hexagonal Y2O3 (P-3m1), +1% biaxial strain in the (0001) plane, other dimensions held
functional: HSE06@PBE
computed minimum direct energy gap: 5.955 eV
observed: unstrained Y2O3 (Ia-3): band gap 5.6 eV (approximate)

SnGeSSe, isolated sheet
functional: DFT-HSE06
computed minimum direct energy gap: 1.788 eV

monoclinic Mo4SeTe7 (Pm), -2.4% biaxial strain in the (001) plane, other dimensions held
functional: HSE06@PBE
computed minimum direct energy gap: 1.115 eV

monoclinic WMoS2Se2 (Pm), +1% biaxial strain in the (001) plane
functional: HSE06@PBE
computed minimum direct energy gap: 1.506 eV
observed: WMoS2Se2 (alloy, P63/mmc): optical gap 1.74 eV (nanostructure, UV-Vis absorbance)

cubic SrHfO3 (Pm-3m)
functional: DFT-PBEsol
computed minimum direct energy gap: 3.970 eV
observed: SrHfO3 (Pnma): band gap 6.1 eV (film, spectroscopic ellipsometry)

α-CaF2, +1% uniaxial strain along [001]
functional: HSE06@PBE
computed minimum direct energy gap: 9.725 eV
observed: unstrained CaF2 (fluorite, Fm-3m): smallest direct gap 11.7 eV (single crystal, Γ15-Γ1 interband transition, above exciton peak, reflection spectra)

hexagonal BN (P-6m2)
functional: optB88-vdW
computed minimum direct energy gap: 4.345 eV
observed: BN (hexagonal layered, P63/mmc): smallest direct gap 6.36 eV (film, 300 K, photocurrent excitation spectroscopy)

trigonal TiO2 (P3_221), -1.6% uniaxial strain along [1-100]
functional: DFT-HSE06
computed minimum direct energy gap: 5.144 eV
observed: unstrained TiO2 (anatase, I41/amd): smallest direct gap 3.98 eV (experiment quoted from earlier work)

monoclinic I2O5 (P2_1/c)
functional: DFT (LDA)
computed minimum direct energy gap: 2.845 eV

W2Mo2Se7Te (Pm), -1% biaxial strain in the (001) plane
functional: PBE0@PBE
computed minimum direct energy gap: 2.015 eV

delafossite AgTaN2 (R-3m), +1% biaxial strain in the (0001) plane
functional: mBJ
computed minimum direct energy gap: 1.771 eV

tetragonal Hf2GeSiO8 (I-4), at 6 GPa
functional: DFT (LDA)
computed minimum direct energy gap: 4.648 eV

tetragonal PbHfO3 (P4mm)
functional: DFT-HSE06
computed minimum direct energy gap: 3.755 eV
observed: PbHfO3 (perovskite, Pbam): band gap 3.4 eV (optical measurement)

tetragonal rutile SnO2, +1.5% biaxial strain in the (110) plane
functional: GW (G0W0 from PBE)
computed minimum direct energy gap: 2.114 eV
observed: unstrained SnO2 (rutile, P42/mnm): band gap 3.7 eV

monoclinic SnSi4Ge5 (Cm)
functional: DFT-PBE
computed minimum direct energy gap: 0.610 eV

orthorhombic Na5LiS6 (Amm2), -0.75% biaxial strain in the (001) plane
functional: DFT (LDA)
computed minimum direct energy gap: 1.517 eV

HfO2 (P42/nmc)
functional: DFT-PBEsol
computed minimum direct energy gap: 4.636 eV
observed: HfO2 (monoclinic, P21/c): smallest direct gap 5.61 eV (powder, 300 K, diffuse reflectance)

B1 ScN, -2.4% uniaxial strain along [110]
functional: SCAN
computed minimum direct energy gap: 1.070 eV
observed: unstrained ScN (rock-salt, Fm-3m): smallest direct gap 2.1 eV

monoclinic MgGeSi2O7 (C2), on the lattice of MgSnSi2O7
functional: HSE06@PBE
computed minimum direct energy gap: 4.405 eV

cubic BaTiO3 (Pm-3m), on the lattice of BaPbO3
functional: DFT (LDA)
computed minimum direct energy gap: 1.549 eV
observed: unstrained BaTiO3 (tetragonal, P4mm): smallest direct gap 3.13 eV (single crystal, 298 K, from k^2 extrapolation, optical absorption edge)

orthorhombic In3P2N (Cmc2_1)
functional: DFT-PBE
computed minimum direct energy gap: 0.419 eV

hexagonal ScAl3C3 (P6_3/mmc)
functional: DFT-HSE06
computed minimum direct energy gap: 2.350 eV

trigonal LaTiAsO6 (P312), on the lattice of LaTiSbO6
functional: DFT-r2SCAN
computed minimum direct energy gap: 2.756 eV

cubic LaAlO3 (Pm-3m), +1.5% shear strain between [110] and [001]
functional: PBEsol+SOC
computed minimum direct energy gap: 3.397 eV
observed: unstrained LaAlO3 (perovskite, R-3c): band gap 5.6 eV